First-principles data

1. zinc-blende GaSb [F-43m], +2.4% biaxial strain in the (110) plane: PBE+D4 (remark: doubtful: the pseudopotential, basis or grid may have caused an error) softest optical mode frequency at q = 0 (negative if unstable) 214.8 cm^-1
2. orthorhombic Al5P2As3 [Imm2, no. 44]: GFN1-xTB (tight binding) softest optical mode frequency at q = 0 (negative if unstable) 57.87 cm^-1
3. rhombohedral CsO3Cl [R3m, no. 160], +1.5% biaxial strain in the (11-20) plane: DFT-PBE softest optical mode frequency at q = 0 (negative if unstable) 50.94 cm^-1, average high-frequency dielectric constant 2.347, static refractive index n(0) averaged over directions 1.532 [experiment: unstrained CsO3Cl (R3m): refractive index = 1.508 (powder, at 589 nm, along c, grain immersion in white light)]
4. TaSbO5 [Cmcm]: DFT-PBEsol softest optical mode frequency at q = 0 (negative if unstable) 47.50 cm^-1
5. LiPdAl2 [Fm-3m]: WC softest optical mode frequency at q = 0 (negative if unstable) 195.7 cm^-1
6. trigonal InGa3Se4 [P3m1, no. 156], -1.5% biaxial strain in the (0001) plane, other dimensions held: PBE+D3(BJ) softest optical mode frequency at q = 0 (negative if unstable) 22.92 cm^-1
7. KAlZr2O6 [P4/mmm]: MACE-MPA-0 (machine-learned potential) softest optical mode frequency at q = 0 (negative if unstable) -321.5 cm^-1
8. rhombohedral FeMg3S8 [R-3, no. 148]: MACE-MPA-0 (machine-learned potential) softest optical mode frequency at q = 0 (negative if unstable) 117.0 cm^-1
9. 3C-SiC, -3% biaxial strain in the (110) plane: DFT-PBEsol softest optical mode frequency at q = 0 (negative if unstable) 811.2 cm^-1, average high-frequency dielectric constant 6.979, static refractive index n(0) averaged over directions 2.642 [experiment: unstrained SiC (3C, F-43m): electronic permittivity = 6.38 (infrared transmission); unstrained SiC (beta, F-43m): refractive index = 2.66 (at 568 nm)]
10. cubic LiPdSn2 [Fm-3m, no. 225]: DFT (LDA) softest optical mode frequency at q = 0 (negative if unstable) 79.73 cm^-1
11. cotunnite (PbCl2) [Pnma, no. 62], +0.8% uniaxial strain along [100]: DFT-PBEsol softest optical mode frequency at q = 0 (negative if unstable) 23.04 cm^-1, average high-frequency dielectric constant 5.176, static refractive index n(0) averaged over directions 2.275 [experiment: unstrained PbCl2 (Pnma): electronic permittivity = 4.5 (square of refractive index), refractive index = 2.22 (at 589 nm)]
12. WMoS2Se2 [P-6m2], -3% biaxial strain in the (0001) plane: PET-OMAD-S+D3(BJ) (machine-learned potential) softest optical mode frequency at q = 0 (negative if unstable) 37.91 cm^-1
13. PbGeSi [Imma]: PET-OMat-S (machine-learned potential) softest optical mode frequency at q = 0 (negative if unstable) 28.84 cm^-1
14. MoSSe, sheet: Stillinger-Weber (force field) softest optical mode frequency at q = 0 (negative if unstable) 134.1 cm^-1
15. trigonal Rb2PdC2 [P-3m1, no. 164]: DFT-PBEsol softest optical mode frequency at q = 0 (negative if unstable) 37.22 cm^-1, average high-frequency dielectric constant 5.422, static refractive index n(0) averaged over directions 2.329
16. orthorhombic TaTi3Si2Ge2 [Pmmm, no. 47]: PET-OMAD-S (machine-learned potential) softest optical mode frequency at q = 0 (negative if unstable) -40.62 cm^-1